Computed values

formula; space group; system; method; remark; result; expt.
monoclinic Cd₄S₃Se; Cm; (010) slab, 6.4 Å film; PBE+D3; -; E_surf 0.56 J m⁻²; -
Ti6CN5; P-1; neutral Ti vacancy (next to 2 C and 4 N), 24-atom cell, from the pure elements; r2SCAN; -; formation energy 4.63 eV; -
trigonal HgSeTeZn; P3m1; -; Stillinger-Weber (force field); -; "elastic stiffness c44 20.18 GPa; Hill-averaged Poisson ratio 0.328; longitudinal sound velocity vl (polycrystalline) 3.414 km s⁻¹; polycrystalline transverse sound velocity 1.726 km s⁻¹; θD^el 189.3 K"; -
tetragonal C₂Hf₃N₂Ti; P4mm; neutral C-on-N antisite defect (C_N) (next to 5 Hf and 1 Ti), 32-atom cell, from the pure elements; PBE; -; formation energy 1.41 eV; -
W2AlN; P63/mmc; (10-10) surface, 7.4 Å film; r2SCAN; -; D(E) averaged from about 0.2 eV below to about 0.2 eV above EF 0.556 states/eV per atom; -
Tl4H3F; -; sheet; revPBE; -; formation energy per atom -0.14 eV atom⁻¹; -
tetragonal Pb₂SSe; P4/mmm; (110) slab, 9.0 Å film; PBEsol; -; electron affinity 3.77 eV; -
tetragonal Hg₂MgSeTe₂; I-4m2; (100) slab, 4.6 Å film; LDA; doubtful: it includes the strain energy of another functional's geometry; E_surf 0.26 J m⁻²; -
orthorhombic BaS₆Sr₃; Imm2; -; rSCAN; doubtful: it includes the strain energy of another functional's geometry; energy of mixing ΔE_mix (reference states: Ba₂S₃ and Sr₂S₃, both in space group I41md) 15.76 meV atom⁻¹; -
cubic AlN; Fm-3m; (001) slab, 6.1 Å film; HSE06; -; calculated smallest direct gap 4.243 eV; AlN (F-43m): smallest direct gap = 5.93 eV (film, spectroscopic ellipsometry)
rhombohedral C₂Hf₅N₃; R-3m; (100) slab, 11.1 Å film; PBEsol; doubtful: it includes the strain energy of another functional's geometry; E_surf 3.85 J m⁻²; -
RhCo; P63/mmc; -; vdW-DF2; -; magnetic moment 1.16 μB/atom; -